r²SCAN gives a neutral N vacancy in Y3Zr5N8 [R-3m] a change of the net moment by a vacancy of 0.00 μB.
r2SCAN+U gives double perovskite La2FeCrO6 [P2_1/c] a shear modulus of 89 GPa and a Young's modulus of 230 GPa.
r²SCAN predicts that hcp Dy [P63/mmc] (no spin) (remark: 4f levels left out) has a computed band gap of 0.00 eV. Experimentally, Dy (P63/mmc) has a band gap of 0 eV (a metal, no gap).
r²SCAN gives the (11-21) surface of ZrSn2 [P6222] an adsorption energy of whole NH3 in r2SCAN of -1.29 eV.
r²SCAN gives hexagonal Ga2 Sr1 [P6/mmm] (face: (1 0 1), rich: Sr) a surface energy of the lowest termination of (101) at the Sr-rich limit of 0.55 J/m² and a work function of the lowest termination of (101) at the Sr-rich limit of 2.38 eV.
r²SCAN gives the (111) surface plane of orthorhombic Ni1 Pr1 Si2 [Cmcm] (spin-restricted) a work function of 3.93 eV.
r2SCAN+rVV10 predicts that monoclinic Ba4 Pd1 [P2/m] has a shear modulus of 6 GPa and a Young's modulus of 14 GPa.
r²SCAN gives ScInTe3 [R-3m] (no spin) a volume of 35.0 Å³ per atom.
QSGW predicts that triclinic B2 H2 In2 O18 P4 Rb2 [P-1] has a computed band gap of 9.37 eV.
r2SCAN+rVV10 predicts that trigonal Ge2 Te3 [P-31m] (temperature: 300) has a share of the heat-carrying phonons' scattering that is by four-phonon collisions at 300 K by the Boltzmann equation in r2SCAN of 5.9 % and a free path beyond which half of the heat is carried at 300 K by the Boltzmann equation in r2SCAN of 31.0 nm.
r²SCAN gives orthorhombic N4 Pr6 Si1 [Cmcm] (remark: 4f moments left out; the magnetic order is undecided) a magnetic moment of 0.08 μB per atom.
HSE06 predicts that Mg7ReO6(O2)5 [P1] has a computed band gap of 0.73 eV.
an optimally tuned hybrid (PBE-based, with a spin-orbit correction) predicts that triclinic Al3 Ga1 O6 [P-1] has a computed excess of the least direct gap over the band gap, by the optimally tuned hybrid of 0.16 eV.
DD-RSH-CAM, as a correction to r2SCAN+rVV10 predicts that the (010) surface plane of monoclinic B1 Ga3 N4 [Cm] has an electron affinity by DD-RSH-CAM of 2.07 eV and an ionisation energy by DD-RSH-CAM at the most stable face of 6.14 eV.
r²SCAN predicts that tetragonal Ca1 O8 V2 Zr1 [I-4m2] has a static dielectric constant of 15.5.
r²SCAN gives the (11-20) surface of YMg2Au3 [P-3m1] a work function of 3.78 eV.
HSE06 gives rhombohedral O6 Y3 Zr1 [R-3] a computed least direct gap of 1.06 eV and a computed band gap with spin-orbit coupling of 0.43 eV.
HSE06 gives tetragonal Ag1 Cu1 Ga1 In1 Te4 [I-4] a computed band gap of 1.09 eV.
DD-r2SCANH with spin-orbit coupling predicts that monoclinic Cd1 Mg5 S6 [C2/m] has a computed band gap of 3.79 eV.
HSE06 predicts that trigonal Ge3 O8 Si1 [P3_221] has a computed least direct gap of 5.88 eV.
HSE06 gives B1 PbSe a computed band gap of 0.72 eV. Experimentally, it has a band gap of 0.26 eV (295 K, optical absorption edge).
r2SCAN+U gives monoclinic Mn3 Ni2 O8 [C2/m] an elongation of the equilibrium shape of 1.011, a flatness of the equilibrium shape of 1.98, a share of the equilibrium shape on its main form of face of 36 %, a mean surface energy of the equilibrium shape of 1.14 J/m², a formation energy of a 5 nm particle of -1.569 eV per atom and a sphericity of the equilibrium shape of 0.86.
r²SCAN gives trigonal Al1 Co2 Si2 [P-3m1] a density of 5.55 g/cm³, an energy above competing phases of 31 meV/atom, a cohesive energy of 4.93 eV/atom and a states at Fermi level of 0.28 per eV per atom.
r²SCAN predicts that tetragonal Ag2 Cu1 Ta1 Te4 [P-42m] has a density of 6.52 g/cm³, an energy above competing phases of -3 meV/atom and a cohesive energy of 3.63 eV/atom.
r²SCAN gives tetragonal Co1 Ga5 Li1 [P4/mbm] a density of 6.69 g/cm³, an energy above competing phases of 128 meV/atom, a cohesive energy of 3.03 eV/atom and a states at Fermi level of 0.10 per eV per atom.
r2SCAN+rVV10 predicts that Ca16Mg7MnBi16 [P1] has a formation energy of -0.88 eV per atom.
G0W0 from r2SCAN gives chalcopyrite MgGeP2 (start: r²SCAN) a least direct gap by G0W0 from r2SCAN of 2.31 eV and an excess of the least direct gap over the band gap by G0W0 from r2SCAN of 0.00 eV. Measurements on MgGeP2 (sphalerite, F-43m) find a band gap of 2.0 eV.
r2SCAN0 predicts that rhombohedral Ir1 Mg8 O32 Sc15 [R-3m] has a magnetic moment of 0.00 μB per atom.
r²SCAN gives TbLu [P-6m2] (remark: 4f moments left out) a largest atomic moment of 0.35 μB, a magnetisation of 0.22 T, a size of the spin polarisation at Fermi level of 3 % and a lead of parallel spins over the best other order of 5 meV per magnetic atom.
HSE06 gives orthorhombic La2 O4 Zn1 [Cmce] a computed band gap of 3.28 eV.
HSE06 gives Cu2MgSnSe4 [I-4] a computed least direct gap of 1.10 eV, a density of 5.01 g/cm³ and an energy above competing phases of -2 meV/atom. Measurements on Cu2MgSnSe4 (tetragonal, I-42m) find a density of 5.188 g/cm³ (polycrystal, directly measured).
r²SCAN gives rhombohedral Au2 Sr3 [R-3] a bulk modulus of 30 GPa.